DFT results

* PtPdGeSi (Pmn21): LDA electronic DOS in a window of about ±0.2 eV centered on the Fermi energy 0.227 states/eV per atom
* HfTaSe2Te2, two-dimensional crystal: r²SCAN electronic DOS in a window of about ±0.2 eV centered on the Fermi energy 0.439 states/eV per atom
* WP (tungsten phosphide) (Fm-3m): GGA-PBEsol electronic DOS in a window of about ±0.2 eV centered on the Fermi energy 1.063 states/eV per atom, average electron speed at the Fermi level 5.239 10⁵ m/s, E − E(WC-type) 833.4 meV per atom
* Se (selenium) (Pbam): LDA+SOC electronic DOS in a window of about ±0.2 eV centered on the Fermi energy 0.471 states/eV per atom
* CuSe (copper(II) selenide) (P4_2/mmc): r²SCAN electronic DOS in a window of about ±0.2 eV centered on the Fermi energy 0.344 states/eV per atom, average electron speed at the Fermi level 7.478 10⁵ m/s
* ZrIn (Pm-3m): r²SCAN electronic DOS in a window of about ±0.2 eV centered on the Fermi energy 1.093 states/eV per atom, average electron speed at the Fermi level 3.534 10⁵ m/s
* NbZrTaO6 (P3m1): r²SCAN electronic DOS in a window of about ±0.2 eV centered on the Fermi energy 0.799 states/eV per atom
* Sb2AsPF (C2/m), under biaxial strain of +2% in the (001) plane: PBE+D3(BJ) electronic DOS in a window of about ±0.2 eV centered on the Fermi energy 0.169 states/eV per atom, strain-induced change in total energy 4.210 meV per atom, average in-plane stress (σxx + σyy)/2 (tensile > 0) 1.555 GPa
* InVP2Br2 (P-6m2), in the InVP2I2 lattice: LDA electronic DOS in a window of about ±0.2 eV centered on the Fermi energy 0.728 states/eV per atom
* CoCu3Al5 (P2/m): r²SCAN electronic DOS in a window of about ±0.2 eV centered on the Fermi energy 0.313 states/eV per atom, near-EF spin polarization -16.24 %, largest local spin magnetic moment μ_spin 1.646 Bohr magnetons
* fcc lanthanum: r²SCAN electronic DOS in a window of about ±0.2 eV centered on the Fermi energy 1.852 states/eV per atom, average electron speed at the Fermi level 4.080 10⁵ m/s, E − E_hcp -20.89 meV per atom
* CsCl-type LaAg (Pm-3m): r²SCAN electronic DOS in a window of about ±0.2 eV centered on the Fermi energy 0.844 states/eV per atom, average electron speed at the Fermi level 5.283 10⁵ m/s, Hill shear modulus 19.39 GPa, E_VRH 52.06 GPa, c11 75.44 GPa, c12 45.10 GPa [lab value: C11 = 60.3 GPa (270 K, elastic constant measurement), C12 = 43.2 GPa (270 K, elastic constant measurement)]
* Ga3AlAsSb3 (P3m1): WC electronic DOS in a window of about ±0.2 eV centered on the Fermi energy 0.042 states/eV per atom
* FeNbSe4 (P-6m2), biaxially strained by +2.4% in the (0001) plane, cell otherwise fixed: rev-vdW-DF2 electronic DOS in a window of about ±0.2 eV centered on the Fermi energy 0.758 states/eV per atom, near-EF spin polarization -19.55 %, largest local spin magnetic moment μ_spin 1.711 Bohr magnetons, strain-induced change in total energy 11.85 meV per atom, average in-plane stress (σxx + σyy)/2 (tensile > 0) 3.821 GPa
* BaSnO2S (P4/mmm): RPBE (remark: doubtful) electronic DOS in a window of about ±0.2 eV centered on the Fermi energy 0.167 states/eV per atom
* TiMoS4 (P-6m2), [11-20]–[1-100] shear strain: +0.75%: PBE+D3(BJ) (remark: doubtful) electronic DOS in a window of about ±0.2 eV centered on the Fermi energy 0.195 states/eV per atom